According to PET-OMat-S (machine-learned potential), trigonal SnCdHgSe3 (space group P3m1, #156) has a cell volume per atom of 33.0 Å3/atom.
According to PBE+D3(BJ), trigonal Te (space group P3221) (+3.6% uniaxial strain along [0001]) has a cell volume per atom of 32.2 Å3/atom. In the lab, unstrained Te (P3121) shows a volume of 33.99 Å³/atom (diffraction).